Computed values

Experimentally, unstrained FeBaO3 (cubic perovskite, Pm-3m) has a saturation moment per atom of 0.7 μB (powder, in a saturating field, magnetisation).
Q: What does GGA-PBE give for cubic FeBaO₃ ((001) biaxial strain, ε∥ = +1%, ε⊥ = 0)?
A: The net magnetization is 0.7 μB per atom.

Task: estimate the PBE+U result for AlFeLi₂O₄ (Pc).
Answer: net magnetization 0.6 μB per atom

Task: estimate the HSE result for a sheet of Fe₂AsI.
Answer: net magnetization 1.6 μB per atom

When unstrained NiMnCoFe (fcc, Fm-3m) is measured, the saturation moment per atom is 0.19 μB (as-cast, not at 0 K).
Task: estimate the GGA-PBE result for NiMnCoFe (Pmmm) (-2% [100] uniaxial strain).
Answer: net magnetization 1.0 μB per atom

Task: estimate the GGA-PBE result for Mn2SeTe (R3m) (spins alternating (0001) planes).
Answer: net magnetization 0.0 μB per atom

Q: What does r²SCAN give for ZnCoFeSi (F4̄3m) (at a pressure of 6 GPa)?
A: The net magnetization is 1.0 μB per atom.

Task: estimate the PW91 result for VHfO₄ (Cm).
Answer: net magnetization 0.2 μB per atom

Q: What does GGA-PBE give for NiPtCo₆Fe₆ (P4mm) (+3% [100] uniaxial strain)?
A: The net magnetization is 2.0 μB per atom.

In experiments on MnLaSi (PbFCl type, P4/nmm), the saturation moment per atom is 0.08 μB.
Q: What does r²SCAN give for MnLaSi (P4/nmm) ((110)-layered antiferromagnetic order)?
A: The net magnetization is 0.0 μB per atom.

Q: What does GGA-PBEsol give for VWS₂Te₂ (P6̄m2) (keeping the WMoS₂Te₂ lattice)?
A: The net magnetization is 0.2 μB per atom.

Q: What does GGA-PBE give for Co₂Rh₃Ca₂B₄ (Fmmm)?
A: The net magnetization is 0.0 μB per atom.

Task: estimate the TPSS result for MnHgSSe (Cm) ((001)-plane biaxial strain: +3%).
Answer: net magnetization 0.0 μB per atom